AlLiO6Zr2 in Pmm2 | r2SCAN | lattice constant a 3.439 Å | lattice constant b 9.270 Å | lattice constant c 4.025 Å | density 4.042 g/cm³ | mean distance to the nearest neighbour 1.972 Å
FLuS in R-3m | r2SCAN | lattice constant a 3.913 Å | lattice constant c 24.84 Å | density 6.838 g/cm³ | mean distance to the nearest neighbour 2.483 Å | shortest distance from S to its first shell of neighbours 2.678 Å | longest distance from S to its first shell of neighbours 2.702 Å [experiment: a = 3.975, c = 24.629 Å (diffraction); FLuS (hexagonal β, P63/mmc): density = 6.73 g/cm³ (X-ray density)]
C16H11BrO in P21/c, at 1 GPa | HSE06+D3 | lattice constant a 8.942 Å | lattice constant b 7.943 Å | lattice constant c 17.18 Å | density 1.744 g/cm³ | mean distance to the nearest neighbour 1.175 Å | shortest distance from O to its first shell of neighbours 1.213 Å
Pb2SSeSn2Te2 in R3m | PBEsol | lattice constant a 4.346 Å | lattice constant c 42.49 Å | density 7.297 g/cm³ | mean distance to the nearest neighbour 3.022 Å